orthorhombic perovskite BTO, strained +3.38% in shear between [100] and [001] | DFT-r2SCAN | lowest optical phonon at the zone centre (negative if imaginary): 162.2 cm⁻¹ | mean electronic relative permittivity: 5.212 | long-wavelength refractive index (mean over directions): 2.283 [measured: unstrained BaTiO3 (P4mm): electronic permittivity = 5.4; unstrained BaTiO3 (orthorhombic, Amm2): refractive index = 2.395 (at 589 nm, least principal value)]
Zn2SSe [P-4m2], (001) in-plane biaxial strain of +1.6% | optB88-vdW | volume: 22.3 Å³/atom
cuprite copper(I) oxide, strained +1.5% in shear between [110] and [001] | DFT-PBEsol | energy relative to the unstrained cell: 0.037 meV/atom | shear stress: 0.064 GPa
ScGaAl2N4 [Pm] | DFT-r2SCAN | electron effective mass: 0.29 m_e
BaZrAsPO8 [Cm], (001) in-plane biaxial strain of -1.6% | DFT (LDA) | computed band gap: 4.11 eV
NaInSe2 [P-3m1], (0001) in-plane biaxial strain of -2% | DFT-PBEsol | lowest optical phonon at the zone centre (negative if imaginary): 106.1 cm⁻¹
Ag2HgSnS2Se2 [Fmm2], +1.2% biaxial strain in the (001) plane | DFT-r2SCAN | lattice constant a: 8.326 Å | lattice constant b: 8.558 Å | lattice constant c: 11.92 Å | density: 5.919 g/cm³ | mean distance to the nearest neighbour: 2.516 Å | shortest distance from Hg to its first shell of neighbours: 2.633 Å
FeC2N2S2 [P-1] | BEEF-vdW | largest spin moment on one atom: 1.975 μB [measured: FeC2N2S2 (C2/m): ordered moment = 4.95 μB (for Fe, 10 K, neutron powder diffraction)]
W2Se2STe [Cm] | rVV10 | bulk modulus: 49 GPa
MgIn2GeN4 [I-42m], on the lattice of MgIn2SnN4 | DFT-HSE06 | lowest optical phonon at the zone centre (negative if imaginary): 137.5 cm⁻¹
rock-salt CaO [Fm-3m], +1.6% uniaxial strain along [110] | DFT-HSE06 | computed smallest direct gap: 5.677 eV [measured: unstrained CaO (Fm-3m): smallest direct gap = 7.08 eV (assigned to Γ though others put the least direct gap at X, at an unstated temperature)]
Cs2NaZnF6 [Fm-3m], 4 GPa | DFT-HSE06 | volume: 15.6 Å³/atom
ZrNiSi [P-62m] | MACE-MPA-0 (machine-learned potential) | bulk modulus: 168 GPa
HOF [P212121], 3 GPa | r2SCAN+D4 | computed band gap: 4.36 eV
Mg2Cd2ZnTe5 [R3m], strained +2.25% in shear between [0001] and [1-100] | DFT-PBEsol (remark: doubtful) | mean electronic relative permittivity: 7.513 | long-wavelength refractive index (mean over directions): 2.741
TaAs2 [P6422] | DFT-r2SCAN | formation energy: -0.07 eV/atom